Within PBEsol, PtZr<sub>3</sub> [No. 63] is found to have a density of states within about 0.2 eV of the Fermi level of 0.987 states/eV per atom, a shear modulus (Hill average) of 36.10 GPa, a Young's modulus (Hill average) of 98.41 GPa, a Poisson's ratio (Hill average) of 0.363, a longitudinal speed of sound in a polycrystal of 4.207 km/s and a transverse speed of sound in a polycrystal of 1.952 km/s. Within PBEsol, Cu3Au-type Pt<sub>3</sub>Ni is found to have a density of states within about 0.2 eV of the Fermi level of 1.586 states/eV per atom, a spin polarisation near the Fermi level of -43.72 %, a shear modulus (Hill average) of 99.65 GPa, a Young's modulus (Hill average) of 266.3 GPa, an elastic constant C11 of 369.5 GPa and an elastic constant C12 of 222.0 GPa. Cu<sub>3</sub>Au<sub>4</sub>Co [No. 47] was studied in r²SCAN, where its density of states within about 0.2 eV of the Fermi level equals 0.309 states/eV per atom, its spin polarisation near the Fermi level equals -20.51 % and its largest spin moment on one atom equals 2.161 μB. TiPt<sub>5</sub>Ge<sub>3</sub> [No. 38] was studied in vdW-DF2, where its density of states within about 0.2 eV of the Fermi level equals 0.471 states/eV per atom. NiMnBaP<sub>2</sub> [No. 119] (+4.5% shear deformation between [001] and [100]) was studied in r²SCAN, where its density of states within about 0.2 eV of the Fermi level equals 0.408 states/eV per atom, its energy relative to the unstrained cell equals 6.032 meV/atom and its shear stress equals 2.359 GPa. CuMgBa [No. 129] (same cell size and shape as BaMgAu) was studied in r²SCAN, where its density of states within about 0.2 eV of the Fermi level equals 0.767 states/eV per atom. Within PBEsol, V<sub>2</sub>LaSi<sub>2</sub>C [No. 123] (same cell size and shape as LaW<sub>2</sub>Si<sub>2</sub>C) is found to have a density of states within about 0.2 eV of the Fermi level of 0.744 states/eV per atom. Within HISS+SOC, Pb<sub>2</sub>Co<sub>2</sub>Ca [No. 139] (remark: doubtful: the cells may be in different spin or electronic states, so their differences needn't come from the stated change) is found to have a density of states within about 0.2 eV of the Fermi level of 0.354 states/eV per atom. Ir7RhNi2 [P3m1] (-1.5% uniaxial strain along [0001]) was studied in r2SCAN+SOC (remark: doubtful: the average over energy may be far from the value at the Fermi level itself, and can even change the other way), where its density of states within about 0.2 eV of the Fermi level equals 1.243 states/eV per atom. Mn<sub>2</sub>FeSi<sub>2</sub> [No. 71] (same cell size and shape as FeTi<sub>2</sub>Si<sub>2</sub>) was studied in PBEsol, where its density of states within about 0.2 eV of the Fermi level equals 0.606 states/eV per atom, its spin polarisation near the Fermi level equals -32.86 %, its shear modulus (Hill average) equals 49.51 GPa, its Young's modulus (Hill average) equals 123.7 GPa, its largest spin moment on one atom equals 2.921 μB and its Poisson's ratio (Hill average) equals 0.249. BiHfMg<sub>2</sub>O<sub>6</sub> [No. 146] was studied in PBEsol (remark: doubtful: the average over energy may be far from the value at the Fermi level itself, and can even change the other way), where its density of states within about 0.2 eV of the Fermi level equals 0.483 states/eV per atom. BiHf<sub>2</sub>N [No. 160] was studied in AM05, where its density of states within about 0.2 eV of the Fermi level equals 0.459 states/eV per atom and its mean Fermi velocity equals 5.455 10⁵ m/s. Within r²SCAN, Al<sub>3</sub>Cu<sub>3</sub>Pt [No. 160] is found to have a density of states within about 0.2 eV of the Fermi level of 0.340 states/eV per atom. In the lab, Co2B (tetragonal I4/mcm) at ambient pressure shows an ordered moment of 0.76 μB (for Co, magnetization). Co2B [I4/mcm] (at 5 GPa) was studied in PBEsol, where its density of states within about 0.2 eV of the Fermi level equals 1.043 states/eV per atom, its spin polarisation near the Fermi level equals -48.45 % and its largest spin moment on one atom equals 0.905 μB. Within PBEsol, hexagonal Ta<sub>2</sub>N [No. 162] (+0.75% equibiaxial strain in (0001)) is found to have a density of states within about 0.2 eV of the Fermi level of 0.352 states/eV per atom, an energy relative to the unstrained cell of 2.025 meV/atom and a mean in-plane stress, positive in tension of 3.652 GPa. Ti5Te4 [I4/m] (at 1 GPa) was studied in LDA, where its density of states within about 0.2 eV of the Fermi level equals 0.696 states/eV per atom. PtS<sub>2</sub> [No. 58] (same cell size and shape as NiS<sub>2</sub>) was studied in r²SCAN, where its density of states within about 0.2 eV of the Fermi level equals 0.575 states/eV per atom. Within LDA, AuIr<sub>5</sub> [No. 123] is found to have a density of states within about 0.2 eV of the Fermi level of 0.890 states/eV per atom. PtCaGe<sub>2</sub> [No. 166] (same cell size and shape as BaPtGe<sub>2</sub>) was studied in vdW-DF3-opt1, where its density of states within about 0.2 eV of the Fermi level equals 0.321 states/eV per atom and its mean Fermi velocity equals 7.166 10⁵ m/s. Within PBEsol, SnInCu [No. 216] (under uniaxial strain of -1% in the [100] direction) is found to have a density of states within about 0.2 eV of the Fermi level of 0.361 states/eV per atom, a mean Fermi velocity of 11.67 10⁵ m/s, an energy relative to the unstrained cell of 0.364 meV/atom and a uniaxial stress, positive in tension of -0.503 GPa. Ta<sub>5</sub>V<sub>3</sub> [No. 123] (+2% (001) biaxial strain, out-of-plane dimension fixed) was studied in OFR2, where its density of states within about 0.2 eV of the Fermi level equals 1.724 states/eV per atom. BiNiAu<sub>6</sub> [No. 123] was studied in PBEsol+SOC, where its density of states within about 0.2 eV of the Fermi level equals 0.418 states/eV per atom. Within BLYP, Sn<sub>3</sub>Pd<sub>2</sub> [No. 194] (-1.5% equibiaxial strain in (10-10)) is found to have a density of states within about 0.2 eV of the Fermi level of 0.343 states/eV per atom. Within r²SCAN, Ni<sub>2</sub>CoFe<sub>4</sub> [No. 42] (+2% equibiaxial strain in (001)) is found to have a density of states within about 0.2 eV of the Fermi level of 0.701 states/eV per atom, a spin polarisation near the Fermi level of -60.40 %, a largest spin moment on one atom of 2.956 μB, an energy relative to the unstrained cell of 9.599 meV/atom and a mean in-plane stress, positive in tension of 6.234 GPa. Within WC, Ag<sub>4</sub>SbBi [No. 216] is found to have a density of states within about 0.2 eV of the Fermi level of 0.336 states/eV per atom. W<sub>5</sub>Ti<sub>4</sub> [No. 164] was studied in r²SCAN, where its density of states within about 0.2 eV of the Fermi level equals 1.177 states/eV per atom. Within TM, Y<sub>2</sub>Ti<sub>6</sub>N [No. 164] (remark: doubtful: the average over energy may be far from the value at the Fermi level itself, and can even change the other way) is found to have a density of states within about 0.2 eV of the Fermi level of 1.128 states/eV per atom. WVGe<sub>4</sub> [No. 12] (-2.4% equibiaxial strain in (100)) was studied in PBEsol, where its density of states within about 0.2 eV of the Fermi level equals 0.361 states/eV per atom, its energy relative to the unstrained cell equals 20.96 meV/atom and its mean in-plane stress, positive in tension equals -9.812 GPa. Within r2SCAN+rVV10, HfMo<sub>4</sub>SiN<sub>2</sub> [No. 187] is found to have a density of states within about 0.2 eV of the Fermi level of 0.746 states/eV per atom. Within LAK, Sb<sub>4</sub>GaAs<sub>5</sub> [No. 82] (same cell size and shape as In<sub>4</sub>GaAs<sub>5</sub>) is found to have a density of states within about 0.2 eV of the Fermi level of 0.457 states/eV per atom. Y2Ga2Se [R-3m] was studied in HSE06, where its density of states within about 0.2 eV of the Fermi level equals 0.172 states/eV per atom. V [No. 229] (under uniaxial strain of +1.5% in the [111] direction) was studied in EV93, where its density of states within about 0.2 eV of the Fermi level equals 1.769 states/eV per atom and its mean Fermi velocity equals 3.909 10⁵ m/s.